Relaxed structures from a DFT study of Au on Ti's site in SrTiO3 (Pm-3m)

They can include metastable forms and reference structures, such as a clean host or a free molecule. Learned potentials proposed many of the starting structures, and made any amorphous part.

A periodic cell (1 Au, 36 O, 12 Sr and 11 Ti atoms, charge -1), relaxed in HSE06 with forces of up to 0.16 eV/Å left:
60
Lattice="3.9067 7.8133 3.9067 3.9067 3.9067 -7.8133 -3.9067 7.8133 -3.9067" pbc="T T T"
O 0.008 9.884 -9.764
Sr 3.89 7.767 -7.817
O 1.965 9.808 -7.802
Sr 0 11.696 -7.828
O 1.929 13.481 -7.795
O 2.066 15.647 -6.027
O 3.88 5.618 -5.89
Ti 1.923 5.843 -5.873
O 0.032 5.983 -5.858
O 2.144 7.793 -5.94
O 0.034 9.598 -5.877
Ti -1.945 9.759 -5.917
Ti 1.963 9.767 -5.88
O 3.881 10.041 -5.889
O 3.897 13.533 -5.885
Ti 1.928 13.67 -5.855
O -2.024 7.795 -5.714
O 1.779 11.722 -5.744
O 5.732 15.54 -5.726
O 1.822 3.909 -5.638
O 5.678 8.143 -5.458
Sr 0.044 7.819 -3.971
O -1.941 9.95 -3.95
O 1.968 5.986 -3.893
Sr 3.86 7.787 -3.864
O 1.977 9.633 -3.916
Sr 0.005 11.723 -3.937
Sr 3.885 11.751 -3.929
O 5.848 13.524 -3.893
O 1.987 13.807 -3.935
Sr 3.896 15.616 -3.919
O 1.966 17.424 -3.888
O 5.882 10.106 -3.84
O 2.198 3.878 -2.092
O -1.536 7.469 -2.14
O 2.095 11.72 -2.14
O 0.035 2.082 -1.968
O 0.077 5.499 -1.952
Ti -1.963 5.795 -1.97
Ti 1.913 5.804 -1.98
O 3.898 9.636 -1.954
Ti 1.957 9.75 -1.97
Au -1.964 9.757 -1.976
Ti 5.87 9.798 -2.027
O 0.029 9.982 -1.974
O 0.034 13.602 -1.988
O 3.92 6.01 -1.921
O 1.792 7.805 -1.855
Ti 1.915 13.647 -1.934
Sr 0.016 0.026 -0.04
O 1.947 5.725 -0.004
Sr -0.026 7.814 -0.038
Sr 3.916 7.81 -0.023
O 1.958 9.897 -0.031
Sr -0.033 11.705 -0.032
Sr 3.888 11.669 -0.02
O 1.937 13.41 -0.046
O 2.127 7.883 1.811
Ti 1.914 5.908 1.907
Ti 1.935 9.755 1.93

A periodic cell (1 Au, 36 O, 12 Sr and 11 Ti atoms, charge -2, net moment 1 μB), relaxed in HSE06 with forces of up to 0.19 eV/Å left:
60
Lattice="3.9067 7.8133 3.9067 3.9067 3.9067 -7.8133 -3.9067 7.8133 -3.9067" pbc="T T T"
O -0.027 9.869 -9.751
O 1.963 9.921 -7.821
Sr 0.011 11.689 -7.799
Sr 3.91 15.608 -7.783
O 1.938 13.41 -7.669
O 2.128 7.824 -5.992
O 2.071 15.62 -6.019
O -0.02 6.051 -5.869
O 0.003 9.594 -5.919
O 3.847 10.12 -5.888
O 3.776 5.593 -5.829
Ti 1.97 5.872 -5.85
Ti -1.918 9.73 -5.848
Ti 2.003 9.819 -5.844
O 3.89 13.509 -5.833
Ti 1.966 13.673 -5.837
O -2.105 7.814 -5.698
O 5.437 8.119 -5.675
O 1.711 11.715 -5.658
O 5.669 15.561 -5.721
Sr 0.051 7.829 -3.963
O -1.921 10.019 -4.034
O 1.898 6.026 -3.901
Sr -3.871 7.804 -3.872
O 1.981 9.597 -3.931
O 5.882 10.015 -3.881
Sr -0.002 11.746 -3.891
Sr 3.944 11.753 -3.91
O 5.851 13.536 -3.895
O 1.93 13.831 -3.896
Sr 3.895 15.617 -3.905
O 1.929 17.434 -3.921
Sr 3.873 7.785 -3.848
O -1.753 7.509 -2.362
O 2.181 11.727 -2.169
O 2.137 3.928 -2.146
O 3.913 9.577 -1.967
Ti 1.967 9.752 -1.953
Ti 5.869 9.79 -1.955
O -0.008 13.512 -1.957
O -0.001 2.117 -1.95
O 0.014 5.576 -1.92
Ti -1.918 5.82 -1.933
Ti 1.955 5.819 -1.949
O 3.869 6.035 -1.928
O 1.756 7.826 -1.858
Au -1.923 9.766 -1.926
O 0.149 10.072 -1.948
Ti 1.98 13.608 -1.918
O 5.645 11.707 -1.792
O 1.932 13.342 -0.061
Sr 0.038 3.901 0.031
O 1.945 5.784 -0.018
Sr 0.022 7.838 -0.006
Sr 3.93 7.811 0.004
O 1.983 9.906 -0.006
Sr 3.922 11.682 0.018
O 2.11 7.878 1.809
Ti 1.974 5.895 1.97
Ti 1.989 9.771 1.964

A periodic cell (1 Au, 36 O, 12 Sr and 11 Ti atoms, charge -3), relaxed in HSE06 with forces of up to 0.19 eV/Å left:
60
Lattice="3.9067 7.8133 3.9067 3.9067 3.9067 -7.8133 -3.9067 7.8133 -3.9067" pbc="T T T"
Ti 1.945 9.732 -9.769
O 0.007 9.947 -9.628
Au 1.97 12.875 -9.174
O 2.083 9.881 -7.864
Sr 0 7.797 -7.774
Sr 3.807 15.537 -7.807
Sr -0.178 11.602 -7.692
O 1.769 14.065 -7.605
O 3.674 5.822 -6.153
O 2.033 7.888 -5.968
O -0.002 9.674 -6.034
O 3.887 13.519 -6.036
Ti 1.956 5.826 -5.856
Ti 1.979 9.768 -5.887
O 1.776 11.765 -5.867
O 5.686 7.999 -5.837
Ti -1.975 9.724 -5.775
O 3.893 9.971 -5.796
Ti 1.938 13.648 -5.799
Ti 5.846 13.685 -5.817
O 5.683 15.608 -5.785
O -0.06 6.111 -5.698
O 2.149 15.685 -5.722
O -1.798 9.931 -4.069
Sr 3.882 7.826 -3.977
O 1.915 9.74 -3.99
Sr -0.01 3.906 -3.865
O 2.068 5.956 -3.912
Sr 0.114 7.91 -3.937
O 6.002 9.848 -3.896
Sr -0.038 11.677 -3.852
Sr 3.936 11.679 -3.923
Sr 7.786 11.717 -3.895
O 5.578 13.622 -3.941
O 2.093 13.72 -3.897
O -1.854 7.53 -2.701
O 3.982 9.578 -2.114
O 2.279 11.725 -2.115
O 0.02 13.547 -2.1
O 2.036 3.974 -2.028
O -0.004 5.728 -2.047
Ti 1.958 5.863 -1.932
O 1.819 7.836 -1.928
Ti 5.84 9.724 -1.902
Ti 1.959 9.793 -1.929
O 0.235 10.091 -1.941
O 5.651 11.757 -1.895
Ti 2.001 13.604 -1.892
O 1.777 15.636 -1.908
O -0.04 2.112 -1.804
O 3.879 6.006 -1.775
O 1.792 13.3 -0.077
O 1.852 5.866 -0.017
Sr 3.937 7.812 0.03
O 2.122 9.844 -0.016
O 5.708 9.82 -0.016
Sr 0.112 3.852 0.086
Sr 0.208 7.708 0.127
O 2.101 7.881 1.887
Ti 2.022 5.807 1.991

A periodic cell (1 Au, 36 O, 12 Sr and 11 Ti atoms, charge -1, net moment 2 μB), relaxed in HSE06 with forces of up to 0.15 eV/Å left:
60
Lattice="3.9067 7.8133 3.9067 3.9067 3.9067 -7.8133 -3.9067 7.8133 -3.9067" pbc="T T T"
O 0.009 9.886 -9.769
O 1.977 9.882 -7.819
Sr 0.001 11.688 -7.822
O 1.945 13.438 -7.683
O 2.116 7.807 -5.986
O 2.096 15.612 -5.999
O 3.777 5.612 -5.858
Ti 1.941 5.861 -5.88
O 0 6.022 -5.857
O 0.033 9.621 -5.9
Ti -1.961 9.744 -5.887
Ti 1.955 9.78 -5.865
O 3.91 9.96 -5.882
O 3.926 13.528 -5.856
Ti 1.945 13.677 -5.853
O -2.072 7.813 -5.731
O 5.67 7.947 -5.657
O 1.82 11.695 -5.676
O 5.732 15.6 -5.738
O -1.925 9.986 -4.051
Sr 0.031 7.809 -3.957
O 1.932 6.008 -3.9
Sr 3.881 7.799 -3.883
O 1.998 9.603 -3.92
O 5.881 9.944 -3.893
Sr 0.001 11.732 -3.925
Sr 3.918 11.724 -3.929
O 5.845 13.542 -3.916
O 1.968 13.8 -3.895
Sr 3.902 15.617 -3.916
O 1.967 17.439 -3.927
O -1.734 7.663 -2.162
O 2.113 3.92 -2.146
O 2.166 11.728 -2.1
O 0.008 2.083 -1.975
Ti -1.948 5.837 -1.965
Ti 1.942 5.825 -1.982
O 3.93 9.587 -1.963
Ti 1.972 9.743 -1.968
Au -1.946 9.758 -1.962
Ti 5.851 9.781 -1.977
O 0.147 9.998 -1.968
O 0.019 13.539 -1.964
Ti 1.961 13.637 -1.956
O 0.025 5.651 -1.944
O 3.904 5.993 -1.92
O 1.813 7.806 -1.835
O 5.669 11.695 -1.816
Sr -0.001 3.896 -0.017
O 1.952 5.728 -0.001
Sr 0.003 7.8 -0.008
Sr 3.914 7.805 -0.011
O 1.985 9.883 0
Sr 0.006 11.718 -0.008
Sr 3.899 11.698 -0.003
O 1.952 13.478 -0.02
O 2.108 7.826 1.826
Ti 1.938 5.867 1.932
Ti 1.944 9.758 1.935
Sr 3.903 7.803 3.891

A periodic cell (1 Au, 36 O, 12 Sr and 11 Ti atoms, charge +1), relaxed in DD-RSH-CAM with forces of up to 0.19 eV/Å left:
60
Lattice="3.9067 7.8133 3.9067 3.9067 3.9067 -7.8133 -3.9067 7.8133 -3.9067" pbc="T T T"
O 1.876 11.728 -9.657
Sr 3.919 3.937 -7.797
O 1.921 5.919 -7.826
Sr -0.001 7.811 -7.798
O 1.991 9.693 -7.823
Sr 0.012 11.738 -7.807
O 1.895 13.803 -7.817
Ti 1.88 5.856 -5.862
O 3.912 5.929 -5.916
Ti -1.953 9.784 -5.932
O 0.008 9.818 -5.902
Ti 1.939 9.759 -5.852
Ti 5.832 9.829 -5.886
O 2.003 11.729 -5.934
O 3.915 13.718 -5.897
O 0.027 5.819 -5.834
O 1.911 7.818 -5.803
O 3.922 9.728 -5.833
O 5.825 11.706 -5.797
O -0.001 13.627 -5.819
Ti 1.963 13.66 -5.787
O 1.912 15.641 -5.78
O 3.902 17.531 -5.835
O 1.924 2.019 -3.882
Sr 0.016 3.911 -3.914
O 1.985 5.805 -3.905
O -1.976 5.928 -3.912
Sr 0.014 7.826 -3.901
Sr 3.902 7.805 -3.913
O -1.889 9.643 -3.902
O 5.889 9.705 -3.903
O 1.931 9.826 -3.912
Sr 0 11.707 -3.913
Sr 3.899 11.72 -3.899
O 1.992 13.612 -3.932
O -1.867 11.719 -2.066
O -0.008 5.903 -1.983
Ti 1.977 5.873 -1.96
O 2.005 7.814 -2.013
Au -1.95 9.771 -1.951
Ti 2.034 9.775 -1.95
O 3.888 9.811 -1.98
Ti 5.923 9.754 -2.007
O 5.902 11.718 -2.006
O 0.012 13.727 -1.98
O 2.002 15.617 -2.033
O 1.911 3.902 -1.883
Ti -1.916 5.801 -1.927
O 0.002 9.701 -1.9
O 1.919 11.726 -1.902
Ti 1.899 13.69 -1.899
Sr 0.015 3.903 0.009
O 1.923 5.939 0.007
Sr -0.007 7.821 -0.01
Sr 3.917 7.819 -0.014
O 1.993 9.712 0.008
Sr -0.006 11.693 -0.017
O 1.996 11.739 1.887
O 3.905 9.727 1.989
Ti 1.959 9.767 1.954

A periodic cell (1 Au, 36 O, 12 Sr and 11 Ti atoms, net moment 1 μB), relaxed in DD-RSH-CAM with forces of up to 0.13 eV/Å left:
60
Lattice="3.9067 7.8133 3.9067 3.9067 3.9067 -7.8133 -3.9067 7.8133 -3.9067" pbc="T T T"
O 0.004 9.811 -9.763
O 1.97 9.807 -7.819
Sr -0.004 11.715 -7.82
O 1.956 13.529 -7.796
O 2.028 15.629 -5.963
O 3.897 5.687 -5.861
O 0.036 5.943 -5.862
Ti 1.905 5.854 -5.879
O 2.078 7.8 -5.926
O 0.029 9.66 -5.878
Ti -1.956 9.751 -5.926
Ti 1.953 9.765 -5.873
O 3.908 9.936 -5.875
O 3.917 13.581 -5.868
O -2 7.799 -5.766
O 1.848 11.718 -5.776
Ti 1.937 13.667 -5.818
O 5.78 15.581 -5.777
O 1.864 3.893 -5.738
O 5.722 7.979 -5.695
O 1.957 5.94 -3.892
Sr 0.017 7.822 -3.935
Sr 3.89 7.784 -3.909
O 1.978 9.672 -3.92
O -1.934 9.896 -3.932
O 5.873 9.925 -3.874
Sr 0.001 11.703 -3.93
Sr 3.899 11.727 -3.923
O 5.865 13.579 -3.896
O 1.971 13.764 -3.936
Sr 3.907 15.618 -3.92
O 1.961 17.473 -3.883
O -1.777 7.63 -2.113
O 2.066 11.72 -2.08
O 0.027 2.03 -1.959
O 2.089 3.898 -2.045
O 0.033 5.677 -1.951
Ti -1.943 5.806 -1.952
Ti 1.938 5.835 -1.98
Ti 2.003 9.749 -1.975
O 3.899 9.671 -1.957
Au -1.942 9.757 -1.959
Ti 5.891 9.772 -2.013
O 0.035 9.922 -1.962
O 0.03 13.614 -1.967
O 3.915 5.952 -1.942
O 1.855 7.817 -1.892
Ti 1.914 13.647 -1.925
Sr 0.009 0.014 -0.014
Sr -0.001 3.875 -0.009
O 1.958 5.804 0.006
Sr -0.006 7.816 -0.025
Sr 3.899 7.801 -0.017
O 1.968 9.846 -0.012
Sr -0.013 11.696 -0.014
Sr 3.906 11.695 -0.016
O 1.96 13.501 -0.033
Ti 1.924 5.896 1.913
O 2.067 7.845 1.869
Ti 1.941 9.758 1.93

A periodic cell (1 Au, 36 O, 12 Sr and 11 Ti atoms, charge -1), relaxed in DD-RSH-CAM:
60
Lattice="3.9067 7.8133 3.9067 3.9067 3.9067 -7.8133 -3.9067 7.8133 -3.9067" pbc="T T T"
O 0.008 9.852 -9.76
Sr 3.897 7.771 -7.817
O 1.958 9.787 -7.802
Sr 0.002 11.706 -7.83
O 1.935 13.495 -7.793
O 2.052 15.645 -6.014
O 3.881 5.64 -5.887
Ti 1.923 5.842 -5.866
O 0.036 5.968 -5.856
O 2.126 7.794 -5.931
O 0.033 9.613 -5.873
Ti -1.944 9.757 -5.913
Ti 1.965 9.767 -5.884
O 3.883 10.034 -5.892
O 3.899 13.547 -5.884
Ti 1.927 13.669 -5.852
O 1.791 11.721 -5.755
O 1.836 3.907 -5.652
O -2.012 7.795 -5.725
O 5.747 15.534 -5.738
O 5.687 8.157 -5.49
Sr 0.036 7.818 -3.958
O 1.97 5.972 -3.888
Sr 3.871 7.787 -3.877
O 1.978 9.644 -3.921
O -1.946 9.936 -3.948
Sr 0.001 11.715 -3.936
Sr 3.883 11.747 -3.926
O 5.851 13.544 -3.889
O 1.986 13.795 -3.938
Sr 3.894 15.614 -3.917
O 1.967 17.438 -3.881
O 5.883 10.088 -3.835
O 2.181 3.88 -2.08
O -1.572 7.458 -2.139
O 2.081 11.719 -2.129
O 0.035 2.066 -1.964
Ti -1.961 5.781 -1.971
Ti 1.915 5.807 -1.974
O 3.9 9.649 -1.951
Au -1.957 9.762 -1.974
Ti 1.967 9.752 -1.976
Ti 5.874 9.795 -2.021
O 0.038 9.962 -1.974
O 0.038 13.624 -1.988
O 0.08 5.516 -1.95
O 3.92 5.996 -1.927
O 1.808 7.809 -1.868
Ti 1.917 13.647 -1.934
Sr -0.039 7.811 -0.052
Sr 0.014 0.028 -0.031
O 1.955 5.758 -0.001
Sr 3.914 7.809 -0.024
O 1.959 9.879 -0.032
Sr -0.045 11.7 -0.045
Sr 3.89 11.673 -0.021
O 1.932 13.413 -0.05
O 2.112 7.89 1.828
Ti 1.916 5.925 1.909
Ti 1.933 9.756 1.928

A periodic cell (1 Au, 36 O, 12 Sr and 11 Ti atoms, charge -2, net moment 1 μB), relaxed in DD-RSH-CAM:
60
Lattice="3.9067 7.8133 3.9067 3.9067 3.9067 -7.8133 -3.9067 7.8133 -3.9067" pbc="T T T"
O -0.027 9.854 -9.751
O 1.96 9.9 -7.822
Sr 0.015 11.697 -7.798
Sr 3.912 15.606 -7.788
O 1.942 13.425 -7.656
O 2.113 7.821 -5.98
O 2.063 15.619 -6.005
O -0.027 6.038 -5.866
O -0.001 9.607 -5.918
Ti -1.922 9.738 -5.858
O 3.842 10.106 -5.889
O 3.76 5.611 -5.829
Ti 1.96 5.868 -5.849
Ti 1.996 9.812 -5.847
O 3.887 13.523 -5.831
Ti 1.962 13.67 -5.834
O -2.092 7.817 -5.712
O 5.466 8.135 -5.68
O 1.725 11.709 -5.667
O 5.681 15.555 -5.734
O -1.925 10.004 -4.051
Sr 0.045 7.828 -3.953
O 1.895 6.016 -3.899
Sr -3.863 7.808 -3.864
Sr 3.877 7.788 -3.856
O 1.98 9.608 -3.933
O 5.886 10.011 -3.881
Sr -0.001 11.738 -3.89
Sr 3.941 11.749 -3.908
O 5.845 13.547 -3.896
O 1.932 13.82 -3.894
Sr 3.902 15.617 -3.902
O 1.93 17.444 -3.927
O -1.757 7.493 -2.333
O 2.17 11.731 -2.156
O 2.128 3.933 -2.138
O -0.004 2.105 -1.955
O 3.919 9.591 -1.969
Ti 1.975 9.755 -1.956
Ti 5.87 9.788 -1.958
O -0.011 13.533 -1.96
O 0.016 5.583 -1.919
Ti -1.918 5.805 -1.934
Ti 1.954 5.825 -1.948
O 3.868 6.023 -1.929
O 1.774 7.828 -1.864
Au -1.926 9.766 -1.929
O 0.162 10.05 -1.948
Ti 1.975 13.614 -1.923
O 5.656 11.705 -1.798
O 1.93 13.356 -0.063
Sr 0.042 3.899 0.04
O 1.946 5.795 -0.019
Sr 0.02 7.837 -0.005
Sr 3.927 7.809 0.002
O 1.986 9.895 -0.008
Sr 3.923 11.684 0.017
O 2.098 7.884 1.817
Ti 1.97 5.911 1.97
Ti 1.987 9.769 1.966

A periodic cell (1 Au, 36 O, 12 Sr and 11 Ti atoms, charge -3), relaxed in DD-RSH-CAM:
60
Lattice="3.9067 7.8133 3.9067 3.9067 3.9067 -7.8133 -3.9067 7.8133 -3.9067" pbc="T T T"
O 0.003 9.924 -9.642
Au 1.965 12.894 -9.138
O 2.067 9.873 -7.869
Sr 3.905 3.916 -7.787
Sr -0.001 7.79 -7.778
Sr 3.81 15.536 -7.816
Sr -0.184 11.594 -7.698
O 1.787 14.1 -7.583
O 3.662 5.837 -6.138
O 2.021 7.893 -5.962
O -0.002 9.686 -6.033
O 3.89 13.53 -6.024
Ti 1.946 5.826 -5.858
Ti 1.974 9.771 -5.89
O 1.789 11.769 -5.871
O 5.701 8.011 -5.848
Ti -1.98 9.724 -5.788
O 3.889 9.964 -5.807
Ti 1.935 13.648 -5.799
Ti 5.846 13.679 -5.819
O 5.697 15.601 -5.801
O -0.059 6.099 -5.715
O 2.129 15.692 -5.699
O -1.81 9.917 -4.081
Sr 3.884 7.822 -3.986
O 1.919 9.74 -3.994
Sr -0.009 3.903 -3.87
O 2.051 5.953 -3.912
Sr 0.087 7.912 -3.933
O 5.998 9.852 -3.896
Sr 3.931 11.681 -3.92
O 5.589 13.627 -3.944
O 2.078 13.716 -3.896
Sr -0.051 11.66 -3.838
O -1.855 7.526 -2.643
O 3.98 9.596 -2.113
O 2.266 11.729 -2.107
O 0.021 13.564 -2.088
O 2.032 3.973 -2.025
O -0.002 5.724 -2.038
Ti -1.957 5.811 -1.957
Ti 1.955 5.863 -1.939
O 1.833 7.833 -1.937
Ti 5.843 9.723 -1.907
Ti 1.967 9.787 -1.934
O 0.248 10.074 -1.944
O 5.663 11.756 -1.901
Ti 2.001 13.604 -1.904
O 1.791 15.637 -1.919
O -0.041 2.098 -1.818
O 3.878 5.987 -1.788
O 1.806 13.321 -0.079
O 1.866 5.878 -0.021
Sr 3.941 7.808 0.023
O 2.118 9.831 -0.017
O 5.718 9.833 -0.017
Sr 0.127 3.836 0.096
Sr 0.205 7.705 0.124
O 2.084 7.877 1.891
Ti 2.022 5.817 1.991

A periodic cell (1 Au, 36 O, 12 Sr and 11 Ti atoms, charge -1, net moment 2 μB), relaxed in DD-RSH-CAM:
60
Lattice="3.9067 7.8133 3.9067 3.9067 3.9067 -7.8133 -3.9067 7.8133 -3.9067" pbc="T T T"
O 0.012 9.859 -9.771
O 1.976 9.856 -7.818
Sr -0.002 11.697 -7.822
O 1.951 13.466 -7.681
O 2.084 7.804 -5.967
O 2.074 15.61 -5.971
O 3.774 5.644 -5.856
Ti 1.937 5.862 -5.878
O -0.006 5.999 -5.857
O 0.031 9.644 -5.904
Ti -1.959 9.745 -5.892
Ti 1.954 9.777 -5.867
O 3.911 9.936 -5.881
O 3.926 13.55 -5.852
O -2.051 7.815 -5.76
Ti 1.946 13.675 -5.848
O 5.753 15.596 -5.758
O 5.696 7.946 -5.683
O 1.837 11.691 -5.698
O -1.928 9.959 -4.053
O 1.927 5.99 -3.898
Sr 0.02 7.81 -3.947
Sr 3.89 7.797 -3.895
O 2.002 9.622 -3.921
O 5.882 9.923 -3.896
Sr 0 11.723 -3.925
Sr 3.913 11.722 -3.924
O 5.845 13.562 -3.914
O 1.966 13.775 -3.892
Sr 3.903 15.619 -3.917
O 1.967 17.463 -3.932
O 2.094 3.923 -2.124
O -1.762 7.663 -2.137
O 2.139 11.728 -2.08
O 0.011 2.061 -1.978
Ti -1.947 5.831 -1.964
Ti 1.945 5.828 -1.979
O 3.936 9.611 -1.964
Ti 1.978 9.743 -1.969
Au -1.947 9.757 -1.962
Ti 5.857 9.78 -1.976
O 0.149 9.966 -1.967
O 0.018 13.565 -1.961
Ti 1.957 13.639 -1.955
O 0.024 5.676 -1.943
O 3.906 5.968 -1.919
O 1.845 7.81 -1.855
O 5.694 11.696 -1.837
Sr -0.003 3.895 -0.012
O 1.953 5.757 -0.001
Sr 0.003 7.801 -0.014
Sr 3.911 7.802 -0.01
O 1.986 9.863 -0.001
Sr -0.001 11.716 -0.01
Sr 3.903 11.7 -0.008
O 1.952 13.499 -0.016
Sr 0 15.618 -0.016
O 2.088 7.829 1.845
Ti 1.94 5.871 1.934
Ti 1.947 9.758 1.936

A periodic cell (36 O, 12 Sr and 12 Ti atoms), relaxed in DD-RSH-CAM with forces of up to 0.14 eV/Å left:
60
Lattice="3.9067 7.8133 3.9067 3.9067 3.9067 -7.8133 -3.9067 7.8133 -3.9067" pbc="T T T"
O 1.92 11.714 -9.728
Sr 3.911 3.918 -7.806
O 1.941 5.904 -7.816
O 1.973 9.726 -7.825
Sr 0.007 11.723 -7.823
O 1.929 13.716 -7.818
Ti 1.934 5.854 -5.861
O 3.908 5.895 -5.879
Ti -1.959 9.779 -5.879
O 0.006 9.8 -5.879
Ti 5.833 9.773 -5.88
O 1.985 11.717 -5.907
O 3.909 13.704 -5.882
O 0.011 5.833 -5.844
O 1.932 7.819 -5.82
O 3.912 9.742 -5.839
Ti 1.937 9.757 -5.849
O 5.83 11.721 -5.811
O -0.008 13.64 -5.844
Ti 1.96 13.661 -5.844
O 1.918 15.63 -5.823
O 3.896 17.549 -5.84
O 1.928 1.997 -3.897
O 1.971 5.818 -3.899
O -1.974 5.897 -3.922
Sr -0.008 7.818 -3.902
Sr 3.914 7.809 -3.913
O -1.93 9.724 -3.906
O 5.879 9.73 -3.895
O 1.934 9.809 -3.918
Sr -0.006 11.717 -3.898
Sr 3.902 11.723 -3.896
O 1.977 13.629 -3.92
Sr 3.9 15.621 -3.901
O -0.006 5.884 -1.978
Ti 1.971 5.869 -1.964
O 1.973 7.807 -1.997
Ti -1.954 9.766 -1.955
Ti 1.973 9.772 -1.951
O 3.895 9.793 -1.972
Ti 5.889 9.759 -1.979
O -1.92 11.726 -1.996
O 5.887 11.722 -1.99
O 0.01 13.704 -1.977
O 1.987 15.623 -1.994
O 1.92 3.909 -1.91
Ti -1.926 5.853 -1.933
O -0.003 9.732 -1.938
O 1.925 11.718 -1.92
Ti 1.924 13.681 -1.929
Sr 0.004 3.898 0.002
O 1.932 5.9 0.008
Sr -0.004 7.821 -0.003
Sr 3.914 7.818 -0.008
O 1.965 9.722 0
Sr -0.004 11.708 -0.009
Sr 3.911 11.717 -0.012
O 1.982 11.719 1.901
O 3.903 9.736 1.972
Ti 1.954 9.766 1.954

A periodic cell (1 Au, 36 O, 12 Sr and 11 Ti atoms, charge -2, atomic moments summing to 1 μB), relaxed in r2SCAN:
60
Lattice="3.9067 7.8133 3.9067 3.9067 3.9067 -7.8133 -3.9067 7.8133 -3.9067" pbc="T T T"
Ti 1.937 9.727 -9.778
O 0.004 9.94 -9.765
Au 1.922 13.677 -9.793
Sr 3.892 7.79 -7.801
O 1.959 9.855 -7.799
Sr 0.008 11.69 -7.833
Sr 3.87 11.729 -7.844
O 1.916 13.4 -7.694
O 2.165 7.803 -5.963
O 2.113 15.629 -6.029
O 3.763 5.53 -5.865
Ti 1.933 5.873 -5.858
O -0.008 6.063 -5.854
O 0.034 9.581 -5.889
Ti -1.962 9.771 -5.888
Ti 1.953 9.802 -5.863
Ti 5.831 9.81 -5.879
O 3.895 10.052 -5.895
O 3.905 13.5 -5.863
Ti 1.923 13.705 -5.867
Ti 5.83 13.671 -5.87
O -2.082 7.82 -5.695
O 1.765 11.702 -5.658
O 5.69 15.567 -5.709
O 5.658 8.098 -5.435
Sr 0.033 7.844 -3.963
O -1.932 10.049 -4.046
O 1.924 6.037 -3.886
Sr 3.856 7.792 -3.852
O 2.007 9.595 -3.912
O 5.881 10.101 -3.857
Sr -0.014 11.754 -3.916
Sr 3.895 11.753 -3.929
O 5.831 13.527 -3.903
O 1.975 13.827 -3.892
Sr 3.885 15.629 -3.913
O 1.973 17.411 -3.921
O 2.197 3.911 -2.167
O -1.517 7.53 -2.137
O 2.184 11.733 -2.117
O 0.014 2.127 -1.978
Ti 1.907 5.814 -1.967
Ti 1.943 9.755 -1.962
Ti 5.837 9.826 -1.987
O 0.123 10.057 -1.991
O 0.022 13.56 -1.972
O 0.048 5.501 -1.923
O 3.899 6.042 -1.895
O 3.923 9.563 -1.946
Ti 1.948 13.653 -1.948
O 1.766 7.803 -1.814
O 5.616 11.715 -1.736
O 1.941 5.69 0.006
Sr 3.916 7.823 -0.004
O 1.961 9.911 -0.009
Sr -0.032 11.723 -0.037
Sr 3.864 11.693 0.006
O 1.929 13.428 -0.021
O 2.154 7.872 1.807
Sr 3.911 7.83 3.883

A periodic cell (1 Au, 36 O, 12 Sr and 11 Ti atoms, charge -2, atomic moments summing to 1 μB), relaxed in r2SCAN with forces of up to 0.14 eV/Å left:
60
Lattice="3.9067 7.8133 3.9067 3.9067 3.9067 -7.8133 -3.9067 7.8133 -3.9067" pbc="T T T"
Ti 1.961 9.744 -9.756
Au 1.948 13.635 -9.729
O 0.014 9.952 -9.648
Sr -0.021 7.819 -7.8
Sr 3.894 7.8 -7.762
O 2.101 9.728 -7.815
Sr -0.019 11.7 -7.785
Sr 3.881 15.663 -7.769
O 1.609 13.664 -7.681
O 3.626 5.682 -6.305
O 3.881 13.517 -6.115
O 0.025 9.633 -6.042
Ti 1.918 5.835 -5.851
Ti 1.952 9.75 -5.855
Ti 5.86 9.763 -5.858
O 5.686 15.603 -5.883
O 2.107 7.837 -5.837
O 5.583 7.942 -5.811
Ti -1.959 9.75 -5.839
O 3.897 9.999 -5.774
O 1.774 11.722 -5.831
Ti 1.935 13.658 -5.85
Ti 5.829 13.666 -5.838
O 2.143 15.638 -5.838
O -0.041 6.144 -5.721
O -1.667 9.767 -4.013
O 5.52 13.685 -3.968
Sr 0.002 3.872 -3.868
O 2.107 5.866 -3.906
Sr 0.025 7.83 -3.907
Sr 3.877 7.804 -3.895
O 1.886 9.753 -3.918
O 6.009 9.827 -3.897
Sr 0.022 11.699 -3.899
Sr 3.904 11.703 -3.931
O 2.103 13.673 -3.901
O 0.032 5.619 -2.066
O 3.971 9.556 -2.101
O 0.007 13.51 -2.079
O 2.144 3.913 -1.971
O -1.631 7.663 -1.958
O 1.757 7.81 -1.962
O 2.307 11.768 -1.972
O 1.769 15.641 -1.983
Ti 1.957 5.836 -1.936
Ti 1.982 9.751 -1.924
Ti 5.843 9.768 -1.947
O 5.593 11.716 -1.914
Ti 1.995 13.632 -1.944
O 0.002 2.12 -1.764
O 0.278 10.221 -1.799
O 3.881 6.03 -1.742
O 1.809 5.878 0.001
Sr 0.012 7.774 -0.009
Sr 3.92 7.809 0.026
O 2.2 9.742 0.011
O 5.739 9.784 -0.008
O 1.82 13.635 -0.008
Sr 0.027 15.578 -0.048
O 2.124 7.837 1.954
